* Cu2SrO2 [No. 141], -0.8% uniaxial strain along [110]: DFT-PBEsol calculated band gap 1.7 eV [experiment: unstrained Cu2SrO2 (I41/amd): band gap 3.3 eV]
* NiBaSi [No. 129]: hybrid DFT (HSE06) calculated band gap 0.0 eV
* GaAl2As3 [P31m], on the lattice of GaAl2P3: DD-r2SCANH calculated band gap 2.2 eV
* InKC2O6 [No. 148], +0.8% biaxial strain in the (0001) plane: HISS calculated band gap 6.6 eV
* Mg3Cd4Se2Te5 [No. 160]: AK13 calculated band gap 1.9 eV
* CsRbCd2As2 [P4mm]: hybrid DFT (HSE06) calculated band gap 0.9 eV
* Y2NaAgS4 [Pm]: TASK calculated band gap 3.3 eV
* wurtzite indium monoarsenide [No. 186], +0.8% uniaxial strain along [0001]: vdW-DF2 calculated band gap 0.0 eV [experiment: InAs (wurtzite, P63mc): band gap 0.48 eV (nanostructure, 10 K, polarized photocurrent spectroscopy)]
* ScLu3B8 [No. 191], -1% biaxial strain in the (11-20) plane: OFR2 calculated band gap 0.0 eV
* In4Al2PSb5 [P3m1]: hybrid DFT (HSE06) calculated band gap 0.0 eV
* BaGa2SiSe6 [P1]: r2SCAN+D3(BJ)-ATM calculated band gap 2.7 eV [experiment: BaGa2SiSe6 (alloy, R3): band gap 2.88 eV]
* InTeS [No. 63], at 3 GPa: TM calculated band gap 0.0 eV